Within TM, tetragonal Ca3PbSe4 in I4/mmm, #139 is found to have a mean electron effective mass of 0.18 electron masses.
Within HLE17, trigonal ScZrTaO6 in P-31c, #163 (remark: doubtful) is found to have a mean electron effective mass of 1.67 electron masses.
Within SCAN, orthorhombic PtSi4 in Ccce, #68 is found to have a density of states within about 0.2 eV of the Fermi level of 0.086 states/eV per atom.
monoclinic Mo5Cu2 in C2/m, #12 was studied in PET-OMat-S (machine-learned potential), where its formation energy equals 0.31 eV per atom.
orthorhombic cyanogen (C2N2) in Pbca, #61 (+2% biaxial strain in the (001) plane) was studied in PET-OMat-S+D3(BJ) (machine-learned potential), where its volume equals 18.6 Å³ per atom.
orthorhombic TiCrSb in Pnma, #62 was studied in GGA-PBEsol, where its density of states within about 0.4 eV of the Fermi level equals 0.905 states/eV per atom and its largest spin moment on one atom equals 1.769 μB.
Within LDA, trigonal WMo2O8 in P-3m1, #164 (+3% biaxial strain in the (001) plane) is found to have a calculated band gap of 0.00 eV.
tetragonal tin selenide (SnSe) in I4/m, #87 (at 1 GPa) was studied in PET-OMat-S (machine-learned potential), where its volume equals 32.9 Å³ per atom. As measured, SnSe (Fm-3m) at ambient pressure has a volume of 27.27 Å³/atom (diffraction).
Zr2CN in C2/m was studied in PET-OMAD-S (machine-learned potential), where its formation energy equals -1.52 eV per atom.
Within r²SCAN, hexagonal Ti4InO3 in P63/mmc, #194 is found to have an elastic constant C33 of 273.7 GPa, an elastic constant C44 of 116.1 GPa, a Poisson's ratio (Hill average) of 0.292, a longitudinal speed of sound in a polycrystal of 6.925 km/s, a transverse speed of sound in a polycrystal of 3.754 km/s and an elastic Debye temperature of 544.6 K.
trigonal tellurium disulfide (TeS2) in P-3m1, #164 was studied in r2SCAN+D3(BJ), where its volume equals 24.4 Å³ per atom.
Within HSE, monoclinic ordered Pb2CdTe0.5S0.5Se2 in C2, #5 (+0.8% biaxial strain in the (100) plane) is found to have a calculated band gap of 0.85 eV.
monoclinic ordered Sr0.5Ca0.5S2 in C2/m, #12 was studied in GW (G0W0 from r2SCAN), where its calculated smallest direct gap equals 2.369 eV.
La2Pd4CuGa3 in P-4m2 was studied in r²SCAN, where its volume equals 19.3 Å³ per atom.
Within WC, tetragonal HfFeAl5 in P4/mmm, #123 (at 5 GPa) is found to have a calculated band gap of 0.00 eV.
Within DD-PBE0, tetragonal Ge2Sn3ZnO6 in P4mm, #99 (at 2 GPa) is found to have a calculated smallest direct gap of 1.712 eV.